Calculations on ordered Ge₀.₂₅Si₀.₇₅ (No. 156) (biaxial ε_∥ = -2%, (0001) plane) with PET-OMat-S (machine-learned potential) yield a cell volume per atom of 20.4 Å³/atom.
With PBEsol, we obtain for BeZnS2 (P3m1) a cell volume per atom of 16.7 Å³/atom.
As measured, LuH2 (Fm-3m) at ambient pressure has a volume of 10.62 Å³/atom (diffraction). Calculations on cubic LuH₂ (under 8 GPa pressure) with PBEsol yield a cell volume per atom of 9.5 Å³/atom.
Calculations on LaCd₂Ge₂ (No. 164) with MACE-MPA-0 (machine-learned potential) yield a cell volume per atom of 25.6 Å³/atom.
As measured, AgIn2 (I4/mcm) has a volume of 22.17 Å³/atom (diffraction). Calculations on φ-AgIn₂ with PET-MAD-S 1.6 (machine-learned potential) yield a cell volume per atom of 22.5 Å³/atom.
Experimentally, InCuO2 (R-3m) has a volume of 13.60 Å³/atom (diffraction). Calculations on delafossite InCuO₂ with PBEsol yield a cell volume per atom of 13.5 Å³/atom.
When unstrained LaTe (Fm-3m) is measured, the volume is 33.22 Å³/atom (diffraction). With PBE, we obtain for rock-salt LaTe (Fm-3m) (-4.5% biaxial strain in the (111) plane) a cell volume per atom of 33.6 Å³/atom.
With PBEsol, we obtain for Ga₂AlN₃ (No. 119) a cell volume per atom of 11.1 Å³/atom.
With PBE, we obtain for ordered Sr₀.₅Ca₀.₅ (No. 123) a cell volume per atom of 48.3 Å³/atom.
In experiments on unstrained ZnGeN2 (Pna21), the volume is 11.40 Å³/atom (diffraction). With PBEsol, we obtain for ZnGeN₂ (No. 166) (biaxial ε_∥ = +2.4%, (0001) plane) a cell volume per atom of 9.8 Å³/atom.
When ScCu (Pm-3m) is measured, the volume is 17.26 Å³/atom (diffraction). Calculations on CsCl-type ScCu with r²SCAN yield a cell volume per atom of 16.9 Å³/atom.
With r²SCAN, we obtain for Li₂PdIn (No. 216) a cell volume per atom of 16.0 Å³/atom.
With PET-MAD-S 1.6 (machine-learned potential), we obtain for Al2PSb (P3m1) (at 0.5 GPa) a cell volume per atom of 24.6 Å³/atom.
Experiment gives unstrained BP (F-43m) a volume of 11.68 Å³/atom (diffraction). With LDA, we obtain for zinc-blende BP (+2% [111] uniaxial strain) a cell volume per atom of 11.6 Å³/atom.
Experimentally, unstrained NaBr (Fm-3m) has a volume of 26.64 Å³/atom (diffraction). With MACE-MPA-0 (machine-learned potential), we obtain for rock-salt NaBr (Fm-3m) (+1% uniaxial strain along [001]) a cell volume per atom of 27.8 Å³/atom.
Calculations on ordered Mg₀.₅Zn₀.₅O (No. 156) (biaxial ε_∥ = -0.75%, (0001) plane) with rigid-ion Morse (force field) yield a cell volume per atom of 11.8 Å³/atom.
Calculations on CuAu-ordered Ga₀.₅Al₀.₅N (No. 115) with PBE yield a cell volume per atom of 11.2 Å³/atom.
Calculations on ZrHfN2 (P-6m2) with r²SCAN yield a cell volume per atom of 11.8 Å³/atom.
Calculations on ordered HgSe₀.₂₅S₀.₇₅ (No. 215) with PBE yield a cell volume per atom of 27.8 Å³/atom.
With PBEsol, we obtain for HfZrTiN₃ (No. 107) a cell volume per atom of 11.0 Å³/atom.
With PBEsol, we obtain for ordered Sc₀.₅Al₀.₅N (No. 123) (-1% [110] uniaxial strain) a cell volume per atom of 9.9 Å³/atom.
Calculations on D022 NbAl₃ (No. 139) with PBEsol yield a cell volume per atom of 15.7 Å³/atom.
With PBEsol, we obtain for Li₂CuSb (No. 216) a cell volume per atom of 15.3 Å³/atom.
Calculations on Pd₂CuAu (No. 156) with LDA yield a cell volume per atom of 14.1 Å³/atom.
When unstrained ZnS (F-43m) is measured, the volume is 19.78 Å³/atom (diffraction). With Stillinger-Weber (force field), we obtain for zinc-blende ZnS (F-43m) (+0.75% uniaxial strain along [111]) a cell volume per atom of 19.8 Å³/atom.
As measured, Na2S (Fm-3m) has a volume of 23.39 Å³/atom (diffraction). With MACE-MPA-0 (machine-learned potential), we obtain for antifluorite Na2S (Fm-3m) a cell volume per atom of 23.7 Å³/atom.
In experiments on SiC (P63mc), the volume is 10.34 Å³/atom (diffraction). With r²SCAN, we obtain for 2H-SiC (No. 186) a cell volume per atom of 10.3 Å³/atom.
In experiments on YRh (Pm-3m), the volume is 19.77 Å³/atom (diffraction). Calculations on B2 YRh (No. 221) with r²SCAN yield a cell volume per atom of 19.9 Å³/atom.
Calculations on zinc-blende AlP (No. 216) with PBE yield a cell volume per atom of 20.9 Å³/atom.
Calculations on TaV (No. 221) with PW91 yield a cell volume per atom of 15.9 Å³/atom.
Calculations on Sc₂In (No. 194) with vdW-DF-cx yield a cell volume per atom of 22.6 Å³/atom.
In the lab, MgO (Fm-3m) at ambient pressure shows a volume of 9.34 Å³/atom (diffraction). With PBE, we obtain for MgO (No. 225) (under 4.5 GPa pressure) a cell volume per atom of 9.3 Å³/atom.